First-principles data

crystal; symmetry; system; method; remark; result; measured
NaLa2TaS6; R3; -; DFT (PBEsol); -; Debye temperature from elastic constants 202.4 K; -
Zn2Si; P-3m1; -; DFT (r2SCAN); -; ΔH_f 0.28 eV per atom; -
AlB7N8; P3m1, trigonal; -1% (0001) biaxial strain; PET-OMat-S (machine-learned potential); -; V/N 6.4 Å^3/atom; -
Sc2HfIr2; P-3m1; +0.75% uniaxial strain along [11-20]; hybrid DFT (HSE06); -; lowest optical-branch frequency at the BZ center (negative for an imaginary mode) 123.3 cm^-1; -
Mo2Si; I4/mmm, tetragonal; -; DFT (PBEsol); -; electron-phonon resistivity at 300 K 32.2 μΩ·cm; -
zinc-blende AlAs; F-43m; +3% shear strain between [001] and [110]; PET-MAD-S 1.6 (machine-learned potential); -; "directionally averaged lattice thermal conductivity κ_L at 300 K 93.39 W m-1 K-1; direction-averaged lattice contribution to the thermal conductivity at 300 K with every element isotopically pure 93.39 W m-1 K-1"; unstrained AlAs (F-43m): thermal conductivity 0.8 W/(cm K), or 80 W/(m K) (300 K)
Ti2MgC; R3m, rhombohedral; -; DFT (PBEsol); -; ΔH_f -0.51 eV per atom; -
ordered PbGe0.5Si3.5; Imm2, orthorhombic; -; DFT (PBEsol); -; V/N 23.5 Å^3/atom; -
Hg6CdS7; R3m, rhombohedral; -; DFT (PBEsol); -; calculated E_g 0.00 eV; -
RbS3Br; R3m, rhombohedral; -; LAK; -; V/N 33.7 Å^3/atom; -
Al4AgTi5; P4/mmm, tetragonal; -; hybrid DFT (HSE06); -; density of states within about 0.2 eV of the Fermi energy 0.587 states/eV per atom; -
GaBiTeO6; P312, trigonal; -; hybrid DFT (HSE06); -; calculated E_g 3.56 eV; band gap 3.49 eV (298 K, UV-vis diffuse reflectance)
half-Heusler PtTiGe; -; -; GAM; -; ΔH_f -0.42 eV per atom; -
InCaO6I; P312, trigonal; -; r2SCAN+D3(BJ)-ATM; without LO-TO splitting; highest-frequency Γ mode without LO–TO splitting 704 cm^-1; -
AgRuNb2; P4/mmm, tetragonal; -; PET-OMat-S (machine-learned potential); -; V/N 16.7 Å^3/atom; -
TiWCoCu; Pmmm; +1% uniaxial strain along [001]; OFR2; -; "density of states within about 0.2 eV of the Fermi energy 0.876 states/eV per atom; avg. Fermi velocity v_F 3.792 10⁵ m/s; strain energy 0.503 meV atom⁻¹; applied uniaxial stress (σ > 0 for tension) 1.575 GPa"; -
Li2BaCaSb2; P-3m1; -; vdW-DF3-opt2; -; "Voigt–Reuss–Hill shear modulus 29.06 GPa; Young's modulus E in the Hill approximation 68.81 GPa; elastic stiffness c11 80.49 GPa; elastic stiffness c12 14.91 GPa; elastic stiffness c13 19.22 GPa"; -
Y6In3PN2; C2/m; -; r2SCAN+SOC; -; density of states within about 0.4 eV of the Fermi energy 0.421 states/eV per atom; -
CTiV; P-3m1, trigonal; superlattice with a 2 + 2 repeat; DFT (r2SCAN); -; V/N 11.9 Å^3/atom; -
NiLiPd6Pt4; I4/mmm, tetragonal; -; DFT (LDA); -; "density of states within about 0.4 eV of the Fermi energy 1.460 states/eV per atom; spin polarisation in the vicinity of the Fermi level -9.25 %; maximum spin magnetic moment on a single atom 0.644 μB"; -
K2CdThTe4; P2/m; -; PET-MAD-S 1.6 (machine-learned potential); -; B_0 27 GPa; -
AgLuSrSe3; C2/m, monoclinic; -; DFT (r2SCAN); -; V/N 25.6 Å^3/atom; -
Cu2Ca2AsSb; P-6m2, hexagonal; -1.2% (10-10) biaxial strain; DFT (r2SCAN); -; "density of states within about 0.2 eV of the Fermi energy 0.132 states/eV per atom; strain energy 2.505 meV atom⁻¹; half-trace of the in-plane stress tensor (compression negative) -1.578 GPa"; -
Mg7Se2Te5; R3m, rhombohedral; -; DFT (r2SCAN); -; ΔH_f -1.15 eV per atom; -
rocksalt strontium oxide; Fm-3m, cubic; biaxially strained by +2.4% in the (110) plane, cell otherwise fixed; PBEsol+D3; -; "strain energy 13.50 meV atom⁻¹; half-trace of the in-plane stress tensor (compression negative) 5.111 GPa"; -
CuRh3Y2; R-3m, rhombohedral; -; DFT (LDA); -; density of states within about 0.2 eV of the Fermi energy 0.717 states/eV per atom; -
Ta4ZrVN6; P-6; -; DFT (r2SCAN); -; ΔH_f -1.38 eV per atom; -
Pb4CdSTe4; R3m; -; PET-OMAD-S (machine-learned potential); -; "Voigt–Reuss–Hill shear modulus 16.92 GPa; Young's modulus E in the Hill approximation 45.01 GPa; elastic stiffness c11 63.66 GPa; elastic stiffness c12 31.30 GPa; elastic stiffness c13 37.00 GPa; elastic stiffness c33 59.38 GPa"; -
CuKCs2F6; Fm-3m, cubic; -2.4% (111) biaxial strain; DFT (r2SCAN); without LO-TO splitting; highest-frequency Γ mode without LO–TO splitting 501 cm^-1; -
ditantalum silicide; P4/nmm, tetragonal; -; DFT (PBEsol); -; "density of states within about 0.2 eV of the Fermi energy 0.488 states/eV per atom; orientationally averaged unscreened plasma frequency 4.804 eV; basal-plane Drude plasma energy ħω_p 5.184 eV; ρ × λ (directional average) 12.13 10⁻¹⁶ Ω m²; in-plane ρ_0 × λ (⊥ c) 10.99 10⁻¹⁶ Ω m²"; -
AlIn3P2AsSb; P1; -; HISS; -; V/N 26.5 Å^3/atom; -
AlSn3Ca2; Cm, monoclinic; same cell size and shape as Ca2Ga3Al; DFT (LDA); -; density of states within about 0.2 eV of the Fermi energy 0.414 states/eV per atom; -